r2SCAN+rVV10 run on Sr3RuC4N4 (Cm) finished: atomic volume = 16.8 A^3/atom
r2SCAN meta-GGA run on BaP8 (C2/m) finished: atomic volume = 22.6 A^3/atom
HSE06+D3 run on ZnKAs (Pnma) finished: atomic volume = 20.9 A^3/atom; vs experimental value: ZnKAs (P63/mmc): volume 26.43 Å³/atom (diffraction)
r2SCAN meta-GGA run on MgZnSe4C4N4 (P-1) finished: atomic volume = 20.6 A^3/atom
r2SCAN meta-GGA run on PdMg2La (Cmcm) finished: atomic volume = 23.8 A^3/atom
r2SCAN meta-GGA run on ZrPtSi (Pnma) finished: atomic volume = 16.4 A^3/atom; vs experimental value: volume 16.17 Å³/atom (295 K, diffraction)
DFT (PBEsol) run on Rb2NaAlCl6 (Fm-3m) finished: atomic volume = 25.5 A^3/atom
r2SCAN meta-GGA run on Lu4Se3S (R-3m) finished: atomic volume = 21.4 A^3/atom
r2SCAN+rVV10 run on CsHBr2 (Pnma) finished: atomic volume = 30.8 A^3/atom
HSE06 hybrid DFT run on In3AsTe3 (Amm2) finished: atomic volume = 34.1 A^3/atom
r2SCAN+rVV10 run on Sr3Bi2Te2S4 (R-3m) finished: atomic volume = 29.5 A^3/atom
r2SCAN+rVV10 run on TlLiCl4 (I-4) finished: atomic volume = 26.5 A^3/atom
r2SCAN+rVV10 run on NbBiBa2O6 (R-3) finished: atomic volume = 15.6 A^3/atom
r2SCAN meta-GGA run on K2TeCl4 (I4/mmm) finished: atomic volume = 31.3 A^3/atom
DFT (PBEsol) run on TcSc2Li (P4/mmm) finished: atomic volume = 19.6 A^3/atom
r2SCAN+rVV10 run on CuAg4I4Br (I-4) finished: atomic volume = 31.8 A^3/atom
r2SCAN+rVV10 run on CdRbSb (P4/nmm) finished: atomic volume = 33.6 A^3/atom
r2SCAN meta-GGA run on Dy3Hg3Sn2 (Cmcm) finished: atomic volume = 24.8 A^3/atom
r2SCAN meta-GGA run on HgB2S4 (P-1) finished: atomic volume = 23.6 A^3/atom
HSE06 hybrid DFT run on KCsCl2F4 (R-3m) finished: atomic volume = 27.3 A^3/atom
r2SCAN+rVV10 run on Be4Na7KI16 (Pm) finished: atomic volume = 33.6 A^3/atom
r2SCAN+rVV10 run on CsClF (Pbam) finished: atomic volume = 35.5 A^3/atom
r2SCAN+rVV10 run on Ba2BH4Br3 (R3m) finished: atomic volume = 21.8 A^3/atom
r2SCAN meta-GGA run on CdZnC2O6 (R-3) finished: atomic volume = 10.4 A^3/atom